According to GFN1-xTB (tight binding), Ru<sub>3</sub>TiO<sub>8</sub> (C2/m) (remark: without LO-TO splitting) has a maximum zone-center phonon frequency (no LO-TO splitting) of 533 cm-1.
At the PET-OMat-S (machine-learned potential) level, Sc<sub>2</sub>YLaO<sub>6</sub> (P-3m1) shows an average volume per atom of 14.5 Å^3/atom.
At the DFT-LDA level, rock-salt cesium iodide shows a G<sub>Hill</sub> of 5.56 GPa, a Young's modulus (Voigt–Reuss–Hill average) of 14.70 GPa, a c<sub>11</sub> of 35.35 GPa, a c<sub>12</sub> of 3.00 GPa and a c<sub>44</sub> of 2.18 GPa. In the lab, CsI (cubic, Pm-3m) shows a shear modulus of 7.1 GPa (293 K, polycrystal average from single-crystal data) and a Young's modulus of 18 GPa (polycrystal, 293 K).
According to DFT (PBE), Ga<sub>4</sub>SbAs<sub>3</sub> (P-43m) has a unit-cell parameter a of 5.872 Å, a ρ of 5.129 g/cm3 and an avg. NN distance r<sub>NN</sub> of 2.530 Å.
At the rev-vdW-DF2 level, Mo<sub>3</sub>WS<sub>8</sub> (Pmm2) shows a hole conductivity effective mass (directional harmonic mean) of 0.742 mₑ.
At the SCAN level, BaKI<sub>2</sub>Br (P4/mmm) shows an average volume per atom of 56.1 Å^3/atom.
At the MACE-MPA-0 (machine-learned potential) level, ZnMgO<sub>2</sub> (R-3m) shows a G<sub>Hill</sub> of 76.31 GPa, a Young's modulus (Voigt–Reuss–Hill average) of 197.6 GPa and an energy relative to the Pmc21 phase of 42.30 meV/atom.
At the GFN1-xTB (tight binding) level, wurtzite SiGe (P63mc) shows an energy relative to the Cm phase of 31.60 meV/atom.
At the HSE06@PBE level, K2NiF4-type barium orthostannate shows a calculated electronic band gap of 4.33 eV.
At the DFT (PBE) level, a two-dimensional (2D) nanosheet of tantalum disulfide (under an in-plane biaxial strain of +1%) shows a density of states within about 0.2 eV of the Fermi energy of 0.540 states/eV per atom, a strain energy of 2.004 meV/atom and an average in-plane stress σ<sub>2D</sub> (+ tensile, − compressive) of 1.105 N/m.
At the PET-MAD-S 1.6 (machine-learned potential) level, Ti<sub>2</sub>NbHfSi<sub>4</sub> (Pmmm) (P = 5 GPa) shows an average volume per atom of 15.0 Å^3/atom.
At the PET-MAD-S 1.6 (machine-learned potential) level, cubic CsO<sub>4</sub>Cl (+2.4% biaxial strain in (001), no Poisson relaxation) (remark: without LO-TO splitting) shows a maximum zone-center phonon frequency (no LO-TO splitting) of 1077 cm-1.
According to DFT (PBEsol), a sheet of InGaS2 (-3% biaxial strain in its plane) (remark: doubtful) has an electron affinity (EA) of 4.27 eV.
According to PBE+U, P<sub>2</sub>FeGaO<sub>6</sub> (R3m) has a calculated electronic band gap of 0.97 eV.
According to MACE-MPA-0 (machine-learned potential), Sc<sub>2</sub>YN<sub>3</sub> (P-3m1) has a lowest zone-centre optic mode frequency (negative when imaginary) of 151.2 cm-1.
According to r2SCAN meta-GGA, Sn<sub>4</sub>Na<sub>9</sub> (Cmcm) has a unit-cell parameter a of 5.388 Å, a b lattice parameter of 9.343 Å, a unit cell dimension c of 28.88 Å, a ρ of 3.115 g/cm3 and an avg. NN distance r<sub>NN</sub> of 3.120 Å. When it is measured, a = 5.42, b = 9.39, c = 29.62 Å (diffraction, on the paper's own axes).
At the PET-OMAD-S (machine-learned potential) level, alpha-molybdenum diboride ((0001) in-plane biaxial strain of -2%) shows an average volume per atom of 8.5 Å^3/atom. As measured, unstrained MoB2 (P6/mmm) has a volume of 8.14 Å³/atom (diffraction).
At the DFT (PBEsol) level, PdNiSi2 (P21/m) (-1.5% biaxial strain in the (001) plane) shows a density of states within about 0.4 eV of the Fermi energy of 0.281 states/eV per atom, a strain energy of 6.498 meV/atom and a half-trace of the in-plane stress tensor (compression negative) of -5.144 GPa.
At the DFT (PBEsol) level, SnGe<sub>2</sub>S<sub>3</sub> (Immm) shows a formation energy from the elements of -0.33 eV/atom.
At the EAM (force field) level, Mo<sub>3</sub>W<sub>4</sub> (Fmm2) (-1.5% biaxial strain in (001), no Poisson relaxation) shows a strain energy of 15.80 meV/atom and a half-trace of the in-plane stress tensor (compression negative) of -11.06 GPa.
At the DFT (PBEsol) level, Al<sub>7</sub>Cu (C2/m) (P = 3 GPa) shows a density of states within about 0.2 eV of the Fermi energy of 0.367 states/eV per atom.
According to DFT (PBE), FePt2Ni (P4/mmm) (remark: not the ground state) has a density of states within about 0.2 eV of the Fermi energy of 0.815 states/eV per atom, a mean Fermi velocity ⟨v<sub>F</sub>⟩ of 3.508 10⁵ m/s, a degree of spin polarisation around E<sub>F</sub> of -54.50 % and a maximum local spin moment of 3.220 μ_B.
At the DFT (PBE) level, rutile-type ZrO2 (P42/mnm) (+2.4% biaxial strain in the (100) plane, other dimensions held) (remark: without LO-TO splitting) shows a maximum zone-center phonon frequency (no LO-TO splitting) of 699 cm-1. Experiment gives unstrained ZrO2 (monoclinic, P21/c) a highest zone-centre phonon of 753 cm⁻¹ (powder, Raman spectroscopy).
According to rev-vdW-DF2, B<sub>2</sub>NSb (P-6m2) (remark: doubtful) has a unit cell dimension c of 6.402 Å.